We ran SevenNet-l3i5 (machine-learned potential) on Pt2W3Mo3 (R32) (in the unit cell of Ta3Mo3Pt2) and found that its lowest ω_opt(Γ) (< 0 if imaginary) is 50.41 cm⁻¹.
When ZnSn2N (P6_3/mmc) (in the unit cell of Ti2ZnN) is calculated with CHGNet 0.3.0 (machine-learned potential), the lowest ω_opt(Γ) (< 0 if imaginary) is 44.73 cm⁻¹.
We ran PET-OMAD-S+D3(BJ) (machine-learned potential) on 3R-tungsten disulfide ([1-100], [11-20] shear strain component = +4.5%) and found that its lowest ω_opt(Γ) (< 0 if imaginary) is 290.1 cm⁻¹, its isotropic average of the lattice thermal conductivity tensor at 300 K is 114.9 W/m-K, its phonon thermal conductivity perpendicular to the c-axis at 300 K is 169.2 W/m-K, its lattice thermal conductivity κL along c at 300 K is 6.253 W/m-K and its isotropic average of the lattice thermal conductivity tensor at 300 K in the absence of isotopic disorder is 144.9 W/m-K. Experiment gives unstrained WS2 (P63/mmc) a thermal conductivity of 53 W/(m K) (bilayer), a thermal conductivity of 124 W/(m K) (in the basal plane, 295 K) and a thermal conductivity of 2.9 W/(m K) (along c, 295 K, frequency-domain thermoreflectance).
When NiWTi2 (Fm-3m) (under uniaxial strain of +0.5% in the [001] direction) is calculated with DFT (PBEsol), the lowest ω_opt(Γ) (< 0 if imaginary) is 187.9 cm⁻¹.
We ran DFT (r2SCAN) on Mg4ZnSe5 (I-4m2) and found that its lowest ω_opt(Γ) (< 0 if imaginary) is 50.15 cm⁻¹, its direction-averaged optical dielectric constant is 4.607, its orientationally averaged refractive index in the long-wavelength limit is 2.147 and its optical birefringence (extraordinary minus ordinary) is -0.025.
We ran DFT (PBEsol) on Ti2RhAl8 (P4/mmm) and found that its lowest ω_opt(Γ) (< 0 if imaginary) is 125.1 cm⁻¹, its phonon resistivity ρph perpendicular to c at T = 300 K is 17.08 μΩ cm, its c-axis ρe-ph at 300 K is 35.82 μΩ cm, its λ is 0.339 and its average distance an electron travels between collisions at 300 K is 8.935 nm.
We ran DFT (PBEsol) on Co4Ni4AsP3 (I4mm) (at 10 GPa) and found that its lowest ω_opt(Γ) (< 0 if imaginary) is 74.35 cm⁻¹.
We ran DFT (r2SCAN) on SnCa2Se2S (Imm2) and found that its lowest ω_opt(Γ) (< 0 if imaginary) is 10.20 cm⁻¹, its direction-averaged optical dielectric constant is 8.926 and its orientationally averaged refractive index in the long-wavelength limit is 2.988.
When RbCsMgBrCl3 (I4mm) (+3% biaxial strain in the (001) plane, other dimensions held) is calculated with PET-OMAD-S (machine-learned potential), the lowest ω_opt(Γ) (< 0 if imaginary) is 43.21 cm⁻¹.
When Mo3WO12 (Cm) (at 4 GPa) is calculated with DFT (PBEsol), the lowest ω_opt(Γ) (< 0 if imaginary) is -85.80 cm⁻¹.
We ran CHGNet 0.3.0 (machine-learned potential) on Fe3V (Pm-3m) (under uniaxial strain of +1% in the [111] direction) and found that its lowest ω_opt(Γ) (< 0 if imaginary) is 139.1 cm⁻¹.
When CuAg2SiTe4 (I-42m) is calculated with DFT (PBEsol), the lowest ω_opt(Γ) (< 0 if imaginary) is 46.48 cm⁻¹.
When Si4GeC3 (P-43m) is calculated with PET-MAD-S 1.6 (machine-learned potential), the lowest ω_opt(Γ) (< 0 if imaginary) is 230.8 cm⁻¹.
We ran hybrid DFT (HSE06) on Sn4NiPd (P4/mmm) (4 GPa) and found that its lowest ω_opt(Γ) (< 0 if imaginary) is 80.53 cm⁻¹.
When Ag2AlGaSe2Te2 (C2) is calculated with DFT (r2SCAN), the lowest ω_opt(Γ) (< 0 if imaginary) is 24.20 cm⁻¹.
We ran EAM (force field) on Co5Ti (P-62m) and found that its lowest ω_opt(Γ) (< 0 if imaginary) is 135.7 cm⁻¹.
When Zn2PdTa3 (P4/mmm) is calculated with hybrid DFT (HSE06), the lowest ω_opt(Γ) (< 0 if imaginary) is 79.47 cm⁻¹.
We ran DFT (PBEsol) on MgB2GeO6 (R-3) (+4.5% biaxial strain parallel to (11-20)) and found that its lowest ω_opt(Γ) (< 0 if imaginary) is 192.6 cm⁻¹, its direction-averaged optical dielectric constant is 3.418 and its orientationally averaged refractive index in the long-wavelength limit is 1.849.
We ran DFT (PBEsol) on Al3GaN3As (P3m1) (-2.4% biaxial strain parallel to (0001)) and found that its lowest ω_opt(Γ) (< 0 if imaginary) is 50.56 cm⁻¹.
When CaAg2Se2 (P-3m1) is calculated with hybrid DFT (HSE06), the lowest ω_opt(Γ) (< 0 if imaginary) is 64.05 cm⁻¹.
When Zn2LiNaK2S4 (C222) is calculated with DFT (r2SCAN), the lowest ω_opt(Γ) (< 0 if imaginary) is 67.36 cm⁻¹, the direction-averaged optical dielectric constant is 4.099 and the orientationally averaged refractive index in the long-wavelength limit is 2.025.
We ran DFT-LDA on 2H-SnS2 (P-3m1) (-1.6% biaxial strain in the (10-10) plane) and found that its lowest ω_opt(Γ) (< 0 if imaginary) is 199.9 cm⁻¹.
When Sc2CF2 (R-3m) (+0.75% biaxial strain in the (0001) plane) is calculated with HSE06+D3, the lowest ω_opt(Γ) (< 0 if imaginary) is 174.8 cm⁻¹.
We ran DFT (PBEsol) on Cs2ThCl4IBr (Cm) and found that its lowest ω_opt(Γ) (< 0 if imaginary) is 20.88 cm⁻¹.
We ran PET-OMat-S (machine-learned potential) on Zn2Cu2MgSr (P-3m1) (in the unit cell of SrMgAu2Zn2) and found that its lowest ω_opt(Γ) (< 0 if imaginary) is 64.14 cm⁻¹.
We ran hybrid DFT (HSE06) on SnBe2GeP4 (I-4) and found that its lowest ω_opt(Γ) (< 0 if imaginary) is 122.8 cm⁻¹.
When MgTe (R-3m) is calculated with DFT-LDA, the lowest ω_opt(Γ) (< 0 if imaginary) is 64.26 cm⁻¹.
We ran DFT (PBEsol) on TaNiCuSi2 (I-4m2) and found that its lowest ω_opt(Γ) (< 0 if imaginary) is 138.7 cm⁻¹.
When AlCu2Pt (F-43m) is calculated with DFT (PBEsol), the lowest ω_opt(Γ) (< 0 if imaginary) is 131.8 cm⁻¹.
When SnCu2Ag2 (I4mm) is calculated with DFT (r2SCAN), the lowest ω_opt(Γ) (< 0 if imaginary) is 55.08 cm⁻¹.
When Zn4Ag (C2/m) is calculated with hybrid DFT (HSE06), the lowest ω_opt(Γ) (< 0 if imaginary) is 74.10 cm⁻¹.
We ran hybrid DFT (HSE06) on SnCaP2 (I-42d) and found that its lowest ω_opt(Γ) (< 0 if imaginary) is 80.37 cm⁻¹.